Computed values

At the PBE level, C incorporated on the N sublattice (C_N) (site 1 of 8) in ordered Si2.5Ge0.5N4 [Pm] (site fraction 1/16) shows a ΔE_sub of 3.03 eV. At the r2SCAN+rVV10 level, beta-PbO [Pbcm] shows a cell parameter a of 5.930 angstrom, a lattice parameter b of 5.509 angstrom and a lattice parameter c of 4.706 angstrom. In the lab, PbO (Pbcm) shows a = 5.893, b = 5.49, c = 4.753 Å (diffraction, on the paper's own axes).